First-principles data

* Zr2PtNiSi4 in Pm: r²SCAN (remark: doubtful: it includes the strain energy of another functional's geometry) formation energy -0.7 eV/atom
* C15 ZrCo2 in Fd-3m: GGA-PBEsol formation energy -0.4 eV/atom; vs expt.: formation enthalpy -107 kJ/mol (298 K, direct synthesis calorimetry)
* TaZrSe4 in P2/m: AM05 (remark: doubtful: it includes the strain energy of another functional's geometry) formation energy -1.0 eV/atom
* Ti2TaNbCo8 in R3m: GGA-PBE (remark: doubtful: it includes the strain energy of another functional's geometry) formation energy -0.2 eV/atom
* In4Ga4SSe7 in Pm: r2SCAN+D3(BJ) (remark: doubtful: it includes the strain energy of another functional's geometry) formation energy -0.7 eV/atom
* EuIn2SiGe in I4mm: GGA-PBEsol formation energy -0.2 eV/atom
* GeZrCSn in R3m: optB86b-vdW (remark: doubtful: it includes the strain energy of another functional's geometry) formation energy 0.2 eV/atom
* RhCo2Ni in Pmm2: vdW-DF-C09 formation energy 0.0 eV/atom
* LiCaAlSb2 in Pmmm: PET-OMat-S (machine-learned potential) formation energy -0.1 eV/atom
* HfSnSe2Te2, isolated sheet: r²SCAN (remark: doubtful: it includes the strain energy of another functional's geometry) formation energy -0.7 eV/atom
* SiGe3 in P3m1: GGA-PBE formation energy 0.0 eV/atom
* CuCrTiSe4 in Ima2: GGA-PBE (remark: doubtful: it includes the strain energy of another functional's geometry) formation energy -0.7 eV/atom